Compound, Symmetry, Functional, Result, measured
strontianite (strontium carbonate), -, vdW-DF3-opt2, elastic modulus C33 107 GPa; elastic modulus C44 38.1 GPa; elastic modulus C66 27.4 GPa, -
marcasite-type ruthenium diantimonide, Pnnm, RPBE, lattice parameter a 6.057 Å; lattice constant b 6.789 Å; cell parameter along the c axis 3.249 Å, "a = 5.951, b = 6.674, c = 3.179 Å (X-ray diffraction, on the paper's own axes)"
Ba3InS4Cl, I4/mcm, AM05, lattice parameter a 8.323 Å; cell parameter along the c axis 14.374 Å, "a = 8.361, c = 14.381 Å (296 K, diffraction)"
rock-salt sodium bromide, -, revPBE, zone-centre transverse optical phonon frequency 105 1/cm, zone-centre TO phonon = 134 cm⁻¹ (infrared reflectivity oscillator fit)
orthorhombic silicon disulfide, Ibam, r2SCANh, ΔE_f -0.78 eV per atom, formation enthalpy = -250.6 kJ/mol (298 K)
α-cadmium phosphide, -, MS2, lattice parameter a 8.749 Å; cell parameter along the c axis 12.265 Å, "a = 8.76, c = 12.31 Å (tetragonal)"
neodymium phosphate (NdPO4), P2_1/c, B3LYP, elastic modulus C33 170 GPa; elastic modulus C44 55.6 GPa; elastic modulus C66 52.2 GPa, -
CoP3, Im-3, HSE06+D3, elastic modulus C33 378 GPa; elastic modulus C44 135 GPa; elastic modulus C66 135 GPa, -